Simulation summary

Crystal & Symmetry & System & experimental value & Method & Remark & Result \\
\hline
Cd4ZnS5 & R3m & +1.6% biaxial strain in the (0001) plane & - & r2SCAN meta-GGA & - & a-axis length 4.147 Å; unit cell dimension c 49.73 Å; density 4.543 g/cm^3; ⟨d_NN⟩ 2.493 Å; minimum first-shell distance around Cd 2.541 Å; maximum first-shell Cd–neighbour separation r_max 2.552 Å \\
RbCoO₆Cl & P312, no. 149 & - & - & MACE-MPA-0 (machine-learned potential) & - & elastic constant C44 10.61 GPa; Hill-averaged Poisson ratio 0.314; v_L (polycrystal) 5.030 km/s; v_t (polycrystal) 2.617 km/s; Debye temperature from elastic constants 362.1 K \\
lanthanum scandium phosphide (LaScP₂) & R3̄m, no. 166 & - & - & rMS-RPBEl & - & enthalpy of formation -1.53 eV/atom \\
intermetallic CoAg₂Cu₃Sn₆ & P3m1, no. 156 & - & - & DFT (PBEsol) & - & average volume per atom 19.2 Å^3/atom \\
niobium ruthenium iridium oxide (Nb₂RuIrO₈) & Imm2, no. 44 & - & - & AM05 & doubtful: it includes the strain energy of another functional's geometry & enthalpy of formation -1.78 eV/atom \\
hafnium titanium nitride (HfTi₂N₃) & C2/m, no. 12 & - & - & DFT-LDA & doubtful: it includes the strain energy of another functional's geometry & enthalpy of formation -2.20 eV/atom \\
lithium vanadium telluride (LiVTe₂) & P6̄m2, no. 187 & - & - & DFT (PBEsol) & - & near-Fermi-level density of states (DOS, window half-width ≈ 0.4 eV) 0.591 states/eV per atom; ΔE relative to the P63/mmc configuration 108.7 meV atom⁻¹ \\
MgZn₄S₄Se & Imm2, no. 44 & - & - & HSE06 hybrid DFT & - & theoretical minimum direct band gap 3.227 eV \\
scandium monotelluride & P6₃/mmc, no. 194 & -0.75% biaxial strain in the (10-10) plane & unstrained ScTe (P63/mmc): volume = 24.71 Å³/atom (293 K, diffraction) & HSE06 hybrid DFT & - & average volume per atom 24.8 Å^3/atom \\
nickel tungsten antimonide (NiWSb₂) & P6₃/mmc, no. 194 & - & - & PET-OMat-S (machine-learned potential) & - & Voigt–Reuss–Hill shear modulus 46.08 GPa; Young's modulus (Voigt–Reuss–Hill average) 122.8 GPa; elastic constant C11 153.9 GPa; elastic constant C12 90.70 GPa; elastic constant C13 109.8 GPa; elastic constant C33 181.1 GPa \\
lithium zirconium rhodium germanide (LiZrRhGe) & F4̄3m, no. 216 & - & - & vdW-DF-C09 & - & m_h* (harmonic average over directions) 0.928 m_e; Voigt–Reuss–Hill shear modulus 70.43 GPa; Young's modulus (Voigt–Reuss–Hill average) 181.9 GPa; elastic constant C11 199.1 GPa; elastic constant C12 118.7 GPa \\
intermetallic CuAuSn & I4/mmm, no. 139 & +2% biaxial strain in the (001) plane & - & DFT-LDA & doubtful & strain energy E_s 4.295 meV atom⁻¹ \\